Formula, Symmetry, System, Method, Remark, Result, expt.
KRbRuO2Cl4, I-4m2, -, HLE17, -, theoretical band gap 1.64 eV, -
BaRhCoP2, I-4m2, -, DFT (PBEsol), -, bulk modulus 96 GPa, -
LiCa2AlO4, I-42m, -, HSE06+BSE, -, binding energy of the lowest direct exciton 0.848 eV; energy of the lowest bright exciton 4.629 eV; refractive index at 589 nm with excitons 1.779, -
Pd5In, P-62m, -, DFT (PBEsol), -, volume 15.3 Å³ per atom, -
HfCoP, P-6m2, -, r2SCAN meta-GGA, -, lowest optical phonon at the zone centre (negative if imaginary) 75.38 cm⁻¹, -
SiSn, Cm, -, r2SCAN meta-GGA, -, formation energy 0.45 eV per atom, -
CdHg4S2Se3, R3m, -, DFT (PBEsol), -, lowest optical phonon at the zone centre (negative if imaginary) 17.40 cm⁻¹, -
PdAgC2, R-3m, -, DFT (PBEsol), -, bulk modulus 168 GPa, -
SrLaAg2P2, P-3m1, -, vdW-DF2, -, density of states within about 0.2 eV of the Fermi level 0.373 states/eV per atom, -
LiTaF6, C2/m, keeping the LiVF6 lattice, r2SCAN meta-GGA, -, theoretical smallest direct gap 7.003 eV, -
H2SO4, C2/c, -, r²SCAN+D3(BJ), doubtful, volume 10.5 Å³ per atom, volume = 11.15 Å³/atom (diffraction)
Fr2MoOI5, I4mm, uniaxial strain ∥ [110]: -3%, PBEsol+U+SOC, not the ground state, net magnetic moment 0.11 μB per atom, -
Zr2AgZn6, P6/mmm, -, AM05, -, density of states within about 0.2 eV of the Fermi level 0.588 states/eV per atom, -
3R-MoSe2, R3m, uniaxial strain ∥ [0001]: -1.6%, r²SCAN+D3(BJ), -, volume 20.2 Å³ per atom, -
Zr2Ta2Cu, I4/mmm, -, PET-OMAD-S (machine-learned potential), -, elastic constant C44 54.47 GPa; Poisson's ratio (Hill average) 0.359; longitudinal speed of sound in a polycrystal 4.047 km/s; transverse speed of sound in a polycrystal 1.900 km/s; elastic Debye temperature 242.2 K, -
BaSr2Ga4O9, R32, -, DFT (PBEsol), -, hole mass (harmonic mean over directions) 2.011 m_e, -